DFT results

Cr2CuRh9 (#123) was studied in r²SCAN, where its B0 equals 240 GPa.
Within r²SCAN, Zr3Pd4Ge4 (Immm) is found to have an electric field gradient Vzz at Pd of -1.91 ×10²¹ V/m², an EFG asymmetry parameter η at the Pd site of 0.43, an absolute value of eQV_zz/h at the palladium nucleus of 30.5 MHz and a Pd NQR frequency ν_NQR (highest line) of 8.84 MHz.
Within HSE06, BaS3SrZn (#62) is found to have a calculated band gap Eg of 3.15 eV.
Within r2SCAN+rVV10, BrNNp (#166) is found to have a calculated smallest direct gap of 0.55 eV and a calculated SOC-corrected band gap of 0.47 eV.
MgFeRh2 (P4/mmm) was studied in r²SCAN, where its modulus of rigidity equals 84.3 GPa, its elastic modulus (E) equals 215 GPa, its transverse contraction ratio equals 0.28, its ρ equals 8.45 g/cc, its bulk modulus of elasticity equals 161 GPa and its universal anisotropy index A^U equals 0.20.
Tl2Np2O7 (C2/m) was studied in r2SCAN+U, where its average atomic basin volume of thallium from Bader analysis equals 28.9 Å^3, its average atomic basin volume of neptunium from Bader analysis equals 14.7 Å^3 and its average atomic basin volume of oxygen from Bader analysis equals 15.4 Å^3.
Within r2SCAN+U, Cs2RbMn2F7 (I4/mmm) is found to have a conduction-band effective mass of 0.47 mₑ.
PbBi2S4 (Pnma) was studied in HSE06, where its calculated band gap Eg equals 1.53 eV.
Within r²SCAN, BiP3Sc4 (#194) is found to have a per-atom electron population of the occupied Sc(3d) states of 1.8, a per-atom electron population of the occupied Bi(6s) states of 1.7, a centroid of the occupied Bi 6s PDOS (EF = 0) of -10.91 eV, a per-atom electron population of the occupied Bi(6p) states of 3.8, a centroid of the occupied Bi 6p PDOS (EF = 0) of -2.45 eV and a per-atom electron population of the occupied P(3p) states of 4.1.
Within r2SCAN+rVV10, CH3O4PZn (#148) is found to have an average atomic basin volume of zinc from Bader analysis of 8.8 Å^3, an average atomic basin volume of hydrogen from Bader analysis of 4.5 Å^3, an average atomic basin volume of carbon from Bader analysis of 9.5 Å^3, an average atomic basin volume of phosphorus from Bader analysis of 3.5 Å^3 and an average atomic basin volume of oxygen from Bader analysis of 14.2 Å^3.
C6H4CuN6O2 (#11) was studied in r2SCAN+rVV10 shifted to the HSE06 gap, where its refractive index along the b axis at 589 nm equals 1.67, its n (E ∥ a, λ = 589 nm) equals 1.69 and its RI (λ = 589 nm, ⊥ ab plane) equals 1.81.
Ba2Ru3O9 (I23) was studied in r²SCAN, where its maximum local spin magnetic moment μ_spin within a sphere equals 1.29 μB.
Within r2SCAN+rVV10, K3OBr (Pm-3m) is found to have a pressure coefficient of the band gap dE_g/dP of 61.8 meV/GPa, a calculated hydrostatic deformation potential of the gap (dE_g/dlnV) of -1.50 eV, a calculated hydrostatic deformation potential of the lowest direct gap (dE/d ln V) of -1.50 eV and a bulk modulus of elasticity of 24.3 GPa.
Within r2SCAN+rVV10, ordered AuTe1.5Se0.5 (#2) is found to have a calculated SOC-corrected band gap of 0.00 eV.
Tutton salt Tl2Mg(SeO4)2·6H2O was studied in r²SCAN, where its average volume per atom equals 11.5 Å^3/atom. Measurements on it find a volume of 11.64 Å³/atom (295 K, diffraction).
TiNb3 (Fm-3m) was studied in r²SCAN, where its average volume per atom equals 17.8 Å^3/atom.
Within r²SCAN, Ga3Ge2PtSc3 (#189) is found to have an absolute value of eQV_zz/h at the gallium nucleus of 25.5 MHz, a Ga NQR frequency ν_NQR (highest line) of 12.9 MHz, an electric field gradient Vzz at Ge of -9.86 ×10²¹ V/m², an EFG asymmetry parameter η at the Ge site of 0.00, an absolute value of eQV_zz/h at the germanium nucleus of 46.7 MHz and a Ge NQR frequency ν_NQR (highest line) of 7.79 MHz.
NaH2As3O9 (P-1) was studied in r2SCAN + spin-orbit coupling, where its valence-band spin splitting equals 0.00 meV, its valence-band spin-splitting coefficient α equals 0.00 eV Å, its conduction band spin-splitting energy equals 0.00 meV and its spin-splitting coefficient α for conduction electrons equals 0.00 eV Å.
Within r²SCAN, As2NbO8Tl (#164) is found to have an average volume per atom of 17.0 Å^3/atom.
Within r²SCAN, KAlP2O7 (P21/c) is found to have an average volume per atom of 12.4 Å^3/atom. Experiment gives it a volume of 12.34 Å³/atom (diffraction).
Within HSE06, MnH2P3O10·2H2O (#13) is found to have a calculated band gap Eg of 3.55 eV.
BiNSbSr4 (#63) was studied in r2SCAN+rVV10, where its average atomic basin volume of strontium from Bader analysis equals 20.7 Å^3, its average atomic basin volume of bismuth from Bader analysis equals 59.1 Å^3, its average atomic basin volume of antimony from Bader analysis equals 58.2 Å^3 and its average atomic basin volume of nitrogen from Bader analysis equals 19.9 Å^3.
O7Pu2Rb (#74) was studied in r²SCAN, where its nearest-neighbour Pu–O distance equals 1.80 Å and its nearest-neighbour Rb–O distance equals 3.17 Å.
Within r2SCAN shifted to the HSE06 gap, Hf2O5S2Y2 (#139) is found to have a direct optical absorption onset E_onset at 1 μm⁻¹ of 3.78 eV, a calculated E_onset − Eg of 0.23 eV, a direct optical absorption onset E_onset at 10 μm⁻¹ of 4.88 eV, a direct absorption coefficient at 589 nm of 0.00 per μm and a limiting efficiency of a 0.5-micrometre-thick solar cell based on the direct absorption spectrum of 0.3 %.